[HSEsol] RbLaS2 [R-3m, #166]: computed least direct gap = 2.00 eV, density = 3.31 g/cm³, energy above competing phases = 285 meV/atom
[r2SCAN] MgSnN2 [P41212]: density = 4.89 g/cm³, energy above competing phases = 38 meV/atom, cohesive energy = 4.10 eV/atom
[PBE] LiF3 [I-4m2, #119]: volume = 12 Å³/atom
[r2SCAN] normal spinel MgAl2O4: electronic permittivity by r2SCAN = 2.90; vs experiment: electronic permittivity 2.77 (300 K, infrared reflectance)
[PBE] KVI3 [P63/mmc]: net magnetic moment = 0.0 μB/atom
[G0W0 with spin-orbit coupling] Cs2ScInBr6 [Fm-3m]: computed band gap = 4.1 eV
[PBEsol+DMFT at 600 K with a fixed double counting, paramagnetic] MnFe3B [Cmcm, #63], double counting: fixed, kelvin: 600: paramagnet's gap by DMFT = 0.0 eV, paramagnet's largest lasting local moment along one axis by DMFT = 2.9 μB, largest instantaneous local moment along one axis by DMFT = 3.25 μB
[HSE06] Ag2HgS2 [C2/m, #12]: computed least direct gap = 1.39 eV